Mg4In8SbAs3 (space group Cm) by GGA-PBEsol => density 5.716 g/cm³, mean distance to the nearest neighbour 2.767 Å, lattice constant a 11.61 Å, lattice constant b 7.874 Å, lattice constant c 9.194 Å, β of the conventional cell 109.6 °
GaAlN2 (space group Cm), neutral N vacancy (site 4 of 6), 36-atom supercell by r2SCAN+D3(BJ)-ATM => calculated widest gap near the Fermi level 2.416 eV, calculated gap between filled and empty levels 0.262 eV
LuTaS2Se2 (space group Pm), sheet, 1 layer by PBE+D3(BJ) => work function 5.67 eV
SiS2 (silicon(IV) sulfide) (space group P42/nmc) by r2SCAN+D3(BJ) => calculated smallest direct gap 2.336 eV
Ca2HfZrS6 (space group R3), P on the S site (site 2 of 2), 1 in every 18 substituted by GGA-PBE => net spin moment of the cell 1 μB, largest spin moment on one atom 0.295 μB
MgI2 (magnesium diiodide), isolated sheet by AM05 => ionization energy 6.39 eV
ZnSiN2 (zinc silicon nitride) (space group R3m), neutral N vacancy (next to 1 Si), 28-atom supercell by PBE+D4+U => largest spin moment on one atom 0.130 μB
rock-salt SnTe (space group Fm-3m) by GGA-PBE (remark: doubtful: the gap is so narrow that the bands may be crossed or inverted) => calculated band gap 0.05 eV; vs experiment: band gap 0.18 eV (NaCl type, 300 K)
oP10-iron tetraboride, P on the B site (6-fold site), doped with 6.25% phosphorus by GGA-PBE => density of states within about 0.4 eV of the Fermi level 0.441 states/eV per atom
YScInN3 (space group C2/m), (100) slab, 9.8 Å slab by r²SCAN => ionization energy 3.32 eV
FePt2Hg (space group P4/mmm), (110) slab, 6.1 Å slab by r²SCAN (remark: doubtful: it includes the strain energy of another functional's geometry) => surface energy 1.51 J/m²
α-Sr2CrO4 (space group I4/mmm), (001) surface, 18.8 Å film by r²SCAN => work function 2.97 eV
GeBi2S2Te2 (space group R3m), isolated sheet, 1-layer-thick film by rev-vdW-DF2 (remark: doubtful) => electron affinity 5.06 eV
HfPdSi (space group Pnma), (010) slab, 5.8 Å slab by AM05 (remark: doubtful: it includes the strain energy of another functional's geometry) => surface energy 2.61 J/m²
CdZnNF (space group P3m1), (11-20) surface, 5.1 Å film by GGA-PBEsol => ionization energy 4.86 eV
hexagonal lanthanum(III) oxide by revPBE+D3(BJ) => calculated widest gap near the Fermi level 3.919 eV, calculated gap between filled and empty levels 3.919 eV; vs experiment: band gap 6.0 eV (indirect, approximate)
InGa3Sb4 (space group R3m), Se substituting for Sb (site 2 of 4), 1 in 16 by GGA-PBEsol (remark: doubtful: it includes the strain energy of another functional's geometry) => substitution energy -0.16 eV
Ni2GeSi (space group P21), (001) slab, 4.6 Å slab by LDA => mean distance to the nearest neighbour 2.308 Å, distance between the film's outermost nuclei 3.171 Å, shortest distance between two atoms 2.252 Å
Ga5PAs4 (space group Cm), neutral As vacancy (site 1 of 4), 30-atom cell, chemical potentials of the pure elements by WC => formation energy 3.07 eV
Al5Sb3PAs (space group P1) by MACE-MPA-0 (machine-learned potential) => volume 26.2 Å³ per atom
B2 MgSc (space group Pm-3m), (110) surface, 12.6 Å film by RPBE => work function 3.72 eV
thortveitite (Sc2Si2O7) (space group C2/m) by GGA-PBE => volume 11.8 Å³ per atom; vs experiment: volume 11.47 Å³/atom (diffraction)
Al3P2As (space group C222), neutral native Al interstitial, 24-atom cell, chemical potentials of the pure elements by r²SCAN (remark: doubtful: it includes the strain energy of another functional's geometry) => formation energy 4.15 eV
SrZn2AsSb (space group P3m1), (11-20) slab, 8.7 Å slab by GGA-PBE (remark: doubtful: it includes the strain energy of another functional's geometry) => surface energy 0.48 J/m²
Zr2O2STe (space group P21) by MACE-MPA-0 (machine-learned potential) => formation energy -2.27 eV per atom
tausonite (strontium titanium oxide), Ta on the Ti site, 1 in every 8 substituted by PET-OMat-S (machine-learned potential) => substitution energy 0.20 eV
B2 LiPd, (110) slab, 8.3 Å slab by GGA-PBE => density of states within about 0.2 eV of the Fermi level 0.395 states/eV per atom
rh-indium sesquioxide, (0001) slab, 9.7 Å slab by r²SCAN (remark: doubtful: it includes the strain energy of another functional's geometry) => surface energy 1.38 J/m²
Au2Na (space group Fd-3m), Pb on the Na site, 1 in every 8 substituted by PBE+D3(BJ) => substitution energy 0.96 eV
NbSSe (space group P63mc) by GGA-PBE => density of states within about 0.2 eV of the Fermi level 0.907 states/eV per atom
Nb5V2 (space group C2/m) by GGA-PBEsol (remark: without LO-TO splitting) => highest zone-center phonon 222 cm⁻¹
FeB-type hafnium monosilicide by LDA => lattice constant a 6.783 Å, lattice constant b 3.732 Å, lattice constant c 5.170 Å, density 10.48 g/cm³, mean distance to the nearest neighbour 2.552 Å, shortest distance between two atoms 2.437 Å; vs experiment: a = 6.889, b = 3.772, c = 5.223 Å (diffraction, on the paper's own axes), density 10.27 g/cm³ (FeB type)